Simulation summary

Calculations on hexagonal TaNbC$_2$ [P-6m2] with DFT (PBE) yield a C33 of 706.1 GPa, a C44 of 57.42 GPa and a Poisson's ratio (Voigt–Reuss–Hill average) of 0.317.
With DFT (PBEsol), we obtain for a (1 0 0)-oriented surface of tetragonal FeCo$_2$Ni [I-4m2] (film 3.5 angstroms in thickness) an average DOS within approximately ±0.2 eV of the Fermi level of 1.315 states/eV per atom, a spin polarization around the Fermi energy of -68.19 % and a largest local spin magnetic moment μ$_{spin}$ of 2.915 μB.
With PBE+D3(BJ), we obtain for trigonal W$_4$S$_7$Te [P3m1] a calculated maximum bandgap in the neighbourhood of the Fermi energy of 0.353 eV and a calculated highest occupied to lowest unoccupied eigenvalue gap of 0.353 eV.
Calculations on a (1 0 1)-oriented surface of tetragonal Th$_2$Cu [I4/mcm] (film 6.7 angstroms in thickness) with r2SCAN meta-GGA yield a mean nearest-neighbour distance of 2.879 Å, a slab thickness between the outermost nuclei of 5.003 Å and a closest atom–atom distance of 2.776 Å.
With r2SCAN meta-GGA, we obtain for hexagonal Ta$_6$In$_5$ [P6$_3$/mmc] an average DOS within approximately ±0.4 eV of the Fermi level of 0.453 states/eV per atom.
Calculations on a (10-10)-oriented surface of hexagonal diamond Si (H-passivated thin film, t = 6.7 Å) with DFT-LDA (remark: doubtful: it includes the strain energy of another functional's geometry) yield a surface formation energy with respect to the bulk and H$_2$ molecules of 0.007 J/m^2.
Calculations on a $\mathrm{Pd_{Cu}}$ center in monoclinic Co$_2$Cu [P2/m] (8.33% Pd substitution) with DFT (PBEsol) yield an average DOS within approximately ±0.4 eV of the Fermi level of 1.117 states/eV per atom, a spin polarization around the Fermi energy of -68.74 %, a total spin moment m$_s$ of the cell of 39.85 μB and a largest local spin magnetic moment μ$_{spin}$ of 1.701 μB.
With DFT (PBEsol), we obtain for a neutral Se vacancy (site 3 of 5) in Cd6Se5Te [P1] (24-atom cell, from the pure elements) an E$_{form}$ of 2.57 eV.
Calculations on a (0 1 0)-oriented surface of monoclinic PbSi$_3$CGe$_3$ [Cm] (film 11.5 angstroms in thickness) with DFT-LDA (remark: doubtful: it includes the strain energy of another functional's geometry) yield a surface energy per unit area of 0.89 J/m^2.
With PBE+D3(BJ), we obtain for a sheet of InGaS2 [R3m] (1 layer) a mean nearest-neighbour distance of 2.448 Å, a vertical distance between the top and bottom atoms of 4.951 Å and a cell length a of 3.725 Å.
Calculations on a neutral $\mathrm{Sn_{Si}}$ center in tetragonal Mg$_2$SnSiN$_4$ [I-4] (40 atoms per supercell) with PBE0@PBE yield a calculated maximum bandgap in the neighbourhood of the Fermi energy of 3.809 eV and a calculated highest occupied to lowest unoccupied eigenvalue gap of 3.809 eV.
Calculations on tetragonal Fe$_2$Co$_3$Ni$_3$ [P-4m2] with EAM (force field) yield a C44 of 107.3 GPa.
With HSE06 hybrid DFT, we obtain for a (0 1 0)-oriented surface of monoclinic SnGeSb$_2$Te$_5$ [Cm] (film 12.2 angstroms in thickness) a calculated band-gap energy of 0.95 eV.
With PET-OMAD-S (machine-learned potential), we obtain for a $\mathrm{Al_{Sn}}$ center in cubic AgCuNiSn [F-43m] (1 in every 8 substituted) an energy of substitution of -0.46 eV.
With DFT (PBE), we obtain for a neutral $\mathrm{Va_{Te}}$ center in a sheet of GaGeTe (24 atoms per supercell) (remark: doubtful) a conduction band minimum below the vacuum level of 4.40 eV.
With HSE03, we obtain for the (100) surface of TiO2-II [Pbcn] (6.9 Å film) a conduction band minimum below the vacuum level of 4.99 eV. Measurements on TiO2 (rutile, P42/mnm) find an electron affinity of 4 eV (single crystal, vacuum-reduced n-type, derived using Au work function 4.9 eV, Au Schottky barrier height).
With PBE+D3(BJ), we obtain for an atomically thin sheet of trigonal Hf$_2$ZrSe$_6$ [P-31m] (N = 2 layers) a calculated band-gap energy of 0.35 eV.
With DFT (PBE), we obtain for a (1 0 0)-oriented surface of tetragonal WGeSi [I4mm] (film 4.9 angstroms in thickness) (remark: doubtful: it includes the strain energy of another functional's geometry) a surface energy per unit area of 2.10 J/m^2.
Calculations on a (10-10)-oriented surface of hexagonal Zn$_2$SSe [P6$_3$mc] (film 3.4 angstroms in thickness) with DFT (PBE) yield a mean nearest-neighbour distance of 2.298 Å, a slab thickness between the outermost nuclei of 2.724 Å and a closest atom–atom distance of 2.259 Å.
Calculations on an atomically thin sheet of Ga$_6$Te$_5$Se with DFT (PBEsol) (remark: doubtful) yield a conduction band minimum below the vacuum level of 3.75 eV.
With DFT (PBEsol), we obtain for a (1 0 0)-oriented surface of tetragonal NaLiGa$_2$Te$_4$ [I-4] (film 10.1 angstroms in thickness) a mean nearest-neighbour distance of 2.647 Å, a slab thickness between the outermost nuclei of 10.07 Å and a closest atom–atom distance of 2.515 Å.
Calculations on a (11-20)-oriented surface of rhombohedral CaCN$_2$ [R-3m] (film 7.4 angstroms in thickness) with HSE06@PBE yield a conduction band minimum below the vacuum level of 1.40 eV.
With MEAM (force field), we obtain for monoclinic CoAl$_7$ [P2/m] a lowest Γ-point phonon frequency excluding acoustic modes (imaginary reported as negative) of 98.31 cm⁻¹.
With DFT (PBEsol), we obtain for hcp Fe [P63/mmc] a volume per atom of 9.8 Å³/atom. Experiment gives Fe (Im-3m) a volume of 11.78 Å³/atom (diffraction).